First-principles data

HSEsol gives the (100) surface of Cd5S2Se2Te [I-4m2] (8.6 Å film) an ionization potential (IP) of 6.0 eV. WC gives the (101) surface of PtS [P42/mmc] (6.0 Å film) (remark: doubtful: it includes the strain energy of another functional's geometry) a γ_surf of 0.9 J/m². DFT-PBEsol gives Fe substituting for Co in CoPtAl2 [P4/mmm] (1 in 8) a lattice parameter a of 2.961 Å, a lattice parameter c of 5.851 Å, a ⟨d_NN⟩ (dopant site, 8-fold coordination) of 2.476 Å and a per-atom volume change ΔV/V_0 of -0.119 %. MACE-MPA-0 (machine-learned potential) gives a neutral vacant Zn site (Va_Zn) in ordered Mg0.5Zn0.5O [P4/mmm] (32-atom cell, chemical potentials of the pure elements) a formation enthalpy of 2.8 eV. DFT-PBEsol gives Al incorporated on the Bi sublattice in BiRh₂ [Fm3̄m, No. 225] (on 1 of 8 sublattice sites) a near-Fermi-level density of states (DOS, window half-width ≈ 0.4 eV) of 0.698 states/eV per atom. DFT-PBEsol predicts that the ordered Zr0.5Ti0.5N (10-10) surface [R-3m] (film thickness 4.5 Å) (remark: doubtful: it includes the strain energy of another functional's geometry) has a γ_surf of 3.0 J/m². DFT-r2SCAN gives O substituting for C (site 2 of 6) in Hf2Ta3NbC6 [Pm] (1 in 12) a substitution energy of -3.1 eV. DFT-PBEsol predicts that the ordered In0.5Sc0.5N (010) surface [Cm] (film thickness 5.3 Å) has a calculated E_g of 1.0 eV. PET-OMat-S (machine-learned potential) predicts that B on the C site (B_C) (next to 3 Si and 1 Ta) in TaWSi2C4 [P3m1] (substituted fraction x = 1/16) has a substitution energy of 1.2 eV. DFT-PBE predicts that Y2PtZn [P4/mmm] has a lattice parameter a of 3.555 Å, a lattice parameter c of 7.023 Å, a ρ of 8.198 g/cm^3, a mean nearest-neighbour (NN) spacing of 3.046 Å and a closest atom–atom distance of 3.024 Å. DFT-r2SCAN gives a neutral vacant Li site (Va_Li) in ordered Na0.5Li0.5Ta0.5Nb0.5O3 [R3] (periodic cell with 40 atoms) a total spin magnetic moment of the cell of 0.998 μ_B and a maximum local spin moment of 0.089 μ_B. DFT-PBE gives ordered Sr0.75Ca0.25Mg2 [P3m1] an E_mix (ref. CaMg2 and SrMg2, both P63/mmc) of 2.373 meV/atom. HSE06@PBE gives a two-dimensional crystal of In2Te5 [Cmc21] (number of layers: 1) an ionization potential (IP) of 5.3 eV. DFT-PBEsol predicts that the AuCd (11-20) surface [R-3m] (film thickness 10.5 Å) has a workfunction of 4.3 eV. DFT-PBEsol predicts that C substituting for N (next to 2 Mo and 4 Ti) in Ti4MoN5 [C2/m] (1 in 15) has a lattice parameter a of 9.937 Å, a lattice parameter b of 2.976 Å, a lattice parameter c of 7.340 Å, a ⟨d_NN⟩ (dopant site, 6-fold coordination) of 2.086 Å and a per-atom volume change ΔV/V_0 of 0.391 %. DFT-PBE predicts that a neutral vacant Zn site (Va_Zn) (4-fold site) in ZnSiO3 [Cm] (40-atom cell, chemical potentials of the pure elements) (remark: doubtful: the cells may differ in a second way, such as a distortion that only some of them made, so their differences needn't come from the stated change) has a formation enthalpy of 2.6 eV. DFT-PBE predicts that the (100) surface of TiIrSi2 [Pmn21] (7.9 Å film) has a near-Fermi-level density of states (DOS, window half-width ≈ 0.2 eV) of 0.585 states/eV per atom. DFT (LDA) gives the NaInSe2 (11-20) surface [R-3m] (film thickness 7.9 Å) (remark: doubtful: it includes the strain energy of another functional's geometry) a γ_surf of 0.4 J/m². DFT-r2SCAN predicts that the (110) surface of orthorhombic tridymite (SiO2) [C2221] (4.4 Å film) has a conduction band minimum below the vacuum level of 2.3 eV. When SiO2 (phase not stated) is measured, the electron affinity is 0.9 eV. MACE-MPA-0 (machine-learned potential) predicts that Hf3ZrO8 [P-42m] has a ΔH_f of -3.6 eV atom⁻¹. DFT-HSE06 gives a two-dimensional crystal of ZrPtSe4 an ionization potential (IP) of 5.2 eV. DFT-PBEsol predicts that a neutral H interstitial (H_i) in TiVO4 [Cmmm] (periodic cell with 24 atoms) has a near-Fermi-level density of states (DOS, window half-width ≈ 0.4 eV) of 0.407 states/eV per atom, a near-E_F spin polarization of 88.09 %, a total spin magnetic moment of the cell of 4.998 μ_B and a maximum local spin moment of 1.116 μ_B. r2SCAN+rVV10 gives a two-dimensional crystal of TaS2 [R-3m] (number of layers: 1) a workfunction of 5.1 eV. When TaS2 (P63/mmc) is measured, the work function is 5.6 eV. DFT-PBEsol predicts that hexagonal La2O2S [P-3m1] has a volume of 19 Å³/atom. When it is measured, the volume is 19.70 Å³/atom (diffraction).